First-principles data

In₂SnC in P6₃/mmc; DFT (r2SCAN); lattice parameter along the a axis: 3.524 angstrom; lattice parameter c: 14.78 angstrom; mass density: 7.530 g/cm^3; mean nearest-neighbour distance: 2.582 angstrom
Y₂OsPt₃Si₄ in P4̄m2, ε_biax = -1.2% in the (001) plane; DFT (r2SCAN); lattice parameter along the a axis: 4.077 angstrom; lattice parameter c: 10.05 angstrom; mass density: 10.59 g/cm^3; mean nearest-neighbour distance: 2.558 angstrom; shortest Si–neighbor distance in the first coordination shell: 2.413 angstrom; distance from silicon to the furthest atom in its first coordination sphere: 2.423 angstrom
V (vanadium) in Pm3̄n; DFT (r2SCAN); lattice parameter along the a axis: 4.769 angstrom; mass density: 6.238 g/cm^3; mean nearest-neighbour distance: 2.455 angstrom [measured: V (cubic, Im-3m): density = 6110 kg/m³ (298 K)]
C₂H₅N₁₁O₂ in P1̄, under an applied pressure of 4.5 GPa; HSE06+D3; lattice parameter along the a axis: 6.670 angstrom; b: 6.947 angstrom; lattice parameter c: 8.360 angstrom; mass density: 2.027 g/cm^3; mean nearest-neighbour distance: 1.187 angstrom; shortest N–neighbor distance in the first coordination shell: 1.026 angstrom [measured: C2H5N11O2 (P-1): a = 7.108, b = 7.304, c = 8.78 Å (single crystal, 153 K, single-crystal X-ray diffraction, on the paper's own axes)]
PbGe₃Te₄ in R3m, under an applied pressure of 3 GPa; hybrid DFT (HSE06); lattice parameter along the a axis: 8.453 angstrom; lattice parameter c: 10.86 angstrom; mass density: 6.936 g/cm^3; mean nearest-neighbour distance: 2.838 angstrom; shortest Pb–neighbor distance in the first coordination shell: 2.988 angstrom; distance from lead to the furthest atom in its first coordination sphere: 3.099 angstrom
PbMg₅Se₄Te₂ in P3m1; hybrid DFT (HSE06); lattice parameter along the a axis: 4.396 angstrom; lattice parameter c: 21.95 angstrom; mass density: 4.068 g/cm^3; mean nearest-neighbour distance: 2.644 angstrom
Na₄AgI₅ in R3̄m; hybrid DFT (HSE06); lattice parameter along the a axis: 4.539 angstrom; lattice parameter c: 55.54 angstrom; mass density: 4.195 g/cm^3; mean nearest-neighbour distance: 3.195 angstrom
V₄ZnAlC₂ in P6̄m2, uniaxial strain ∥ [11̄00]: +2%; DFT (r2SCAN); lattice parameter along the a axis: 2.939 angstrom; lattice parameter c: 12.96 angstrom; mass density: 5.546 g/cm^3; mean nearest-neighbour distance: 2.182 angstrom; shortest Al–neighbor distance in the first coordination shell: 2.738 angstrom; distance from aluminum to the furthest atom in its first coordination sphere: 2.939 angstrom
BaAg₂ in P6/mmm; DFT (PBEsol); lattice parameter along the a axis: 4.798 angstrom; mass density: 6.925 g/cm^3; mean nearest-neighbour distance: 3.010 angstrom
HfTiS₂Se₂ in P3̄m1, ε_biax = -0.5% in the (0001) plane; r²SCAN+D3(BJ); lattice parameter along the a axis: 3.566 angstrom; lattice parameter c: 11.87 angstrom; mass density: 5.694 g/cm^3; mean nearest-neighbour distance: 2.541 angstrom; shortest Hf–neighbor distance in the first coordination shell: 2.626 angstrom; distance from hafnium to the furthest atom in its first coordination sphere: 2.626 angstrom
GdMnRuGe₂ in I4̄m2, ε_biax = +3% in the (001) plane; DFT (PBEsol); lattice parameter along the a axis: 4.127 angstrom; lattice parameter c: 10.29 angstrom; mass density: 8.684 g/cm^3; mean nearest-neighbour distance: 2.591 angstrom; shortest Gd–neighbor distance in the first coordination shell: 3.181 angstrom; distance from gadolinium to the furthest atom in its first coordination sphere: 3.299 angstrom
BaCoGa₆ in P4/mmm, under an applied pressure of 15 GPa; DFT (r2SCAN); lattice parameter along the a axis: 4.094 angstrom; lattice parameter c: 7.875 angstrom; mass density: 7.732 g/cm^3; mean nearest-neighbour distance: 2.500 angstrom; shortest Co–neighbor distance in the first coordination shell: 2.400 angstrom; distance from cobalt to the furthest atom in its first coordination sphere: 2.400 angstrom
D023 Pd₃In; DFT (r2SCAN); lattice parameter along the a axis: 4.089 angstrom; lattice parameter c: 15.36 angstrom; mass density: 11.23 g/cm^3; mean nearest-neighbour distance: 2.799 angstrom; shortest Pd–neighbor distance in the first coordination shell: 2.794 angstrom; distance from palladium to the furthest atom in its first coordination sphere: 2.891 angstrom
SnGeS₂Se₂ in Cm, ε_biax = -1% in the (100) plane; HSE06+D3; lattice parameter along the a axis: 13.84 angstrom; b: 3.577 angstrom; lattice parameter c: 6.203 angstrom; mass density: 4.989 g/cm^3; mean nearest-neighbour distance: 2.483 angstrom; shortest Ge–neighbor distance in the first coordination shell: 2.424 angstrom
Hf3ScAs2 in P-4m2; DFT (r2SCAN); lattice parameter along the a axis: 3.852 angstrom; lattice parameter c: 7.610 angstrom; mass density: 10.74 g/cm^3; mean nearest-neighbour distance: 2.758 angstrom
Cs₂Hg₂Br₂I₃Cl in Pm; DFT (r2SCAN); lattice parameter along the a axis: 8.072 angstrom; b: 6.788 angstrom; lattice parameter c: 8.735 angstrom; mass density: 4.548 g/cm^3; mean nearest-neighbour distance: 2.824 angstrom; β angle of the conventional unit cell: 108.5 degrees
LaGdNi₄Ga₂ in P6̄m2, under an applied pressure of 12 GPa; DFT (PBEsol); lattice parameter along the a axis: 4.041 angstrom; lattice parameter c: 8.584 angstrom; mass density: 9.170 g/cm^3; mean nearest-neighbour distance: 2.474 angstrom; shortest Gd–neighbor distance in the first coordination shell: 2.647 angstrom; distance from gadolinium to the furthest atom in its first coordination sphere: 3.097 angstrom
Sc₈AsPBi₆ in Immm, ε_biax = -0.5% in the (100) plane; DFT (r2SCAN); lattice parameter along the a axis: 8.272 angstrom; b: 8.302 angstrom; lattice parameter c: 11.67 angstrom; mass density: 7.126 g/cm^3; mean nearest-neighbour distance: 2.849 angstrom; shortest Bi–neighbor distance in the first coordination shell: 2.923 angstrom
Fe₃CoPt₂ in P2/m, ε_biax = -2.4% in the (010) plane; DFT (PBEsol); lattice parameter along the a axis: 4.289 angstrom; b: 2.777 angstrom; lattice parameter c: 6.244 angstrom; mass density: 13.87 g/cm^3; mean nearest-neighbour distance: 2.443 angstrom; shortest Pt–neighbor distance in the first coordination shell: 2.559 angstrom
Ga3BN3P in Cm, at 6 GPa; DFT (r2SCAN); lattice parameter along the a axis: 11.79 angstrom; b: 3.158 angstrom; lattice parameter c: 5.541 angstrom; mass density: 5.316 g/cm^3; mean nearest-neighbour distance: 1.814 angstrom; shortest P–neighbor distance in the first coordination shell: 1.920 angstrom
α-silver gallium oxide in R3̄m, uniaxial strain ∥ [0001]: -0.8%; hybrid DFT (HSE06); lattice parameter along the a axis: 3.008 angstrom; lattice parameter c: 18.42 angstrom; mass density: 7.234 g/cm^3; mean nearest-neighbour distance: 2.019 angstrom; shortest Ag–neighbor distance in the first coordination shell: 2.081 angstrom; distance from silver to the furthest atom in its first coordination sphere: 2.081 angstrom [measured: unstrained AgGaO2 (3-layer polytype, R-3m): a = 2.989, c = 18.534 Å (powder)]
Sc₄Te₃Se in Cmmm, uniaxial strain ∥ [100]: +2.4%; DFT (r2SCAN); lattice parameter along the a axis: 8.405 angstrom; b: 11.60 angstrom; lattice parameter c: 4.024 angstrom; mass density: 5.433 g/cm^3; mean nearest-neighbour distance: 2.795 angstrom; shortest Sc–neighbor distance in the first coordination shell: 2.661 angstrom
KAuCl₄ (potassium tetrachloroaurate(III)) in P2₁/c, uniaxial strain ∥ [010]: +0.8%; DFT (r2SCAN); lattice parameter along the a axis: 8.702 angstrom; b: 6.437 angstrom; lattice parameter c: 12.21 angstrom; mass density: 3.689 g/cm^3; mean nearest-neighbour distance: 2.447 angstrom; shortest K–neighbor distance in the first coordination shell: 3.177 angstrom [measured: KAuCl4 (P21/c): a = 8.619, b = 6.35, c = 12.169 Å (178 K, X-ray diffraction, on the paper's own axes); unstrained KAuCl4 (monoclinic, P21/c): density = 3.75 g/cm³]
GePBr in P6₃mc, under an applied pressure of 1 GPa; r²SCAN+D3(BJ); lattice parameter along the a axis: 3.598 angstrom; lattice parameter c: 12.02 angstrom; mass density: 4.521 g/cm^3; mean nearest-neighbour distance: 2.507 angstrom; shortest P–neighbor distance in the first coordination shell: 2.333 angstrom; distance from phosphorus to the furthest atom in its first coordination sphere: 2.333 angstrom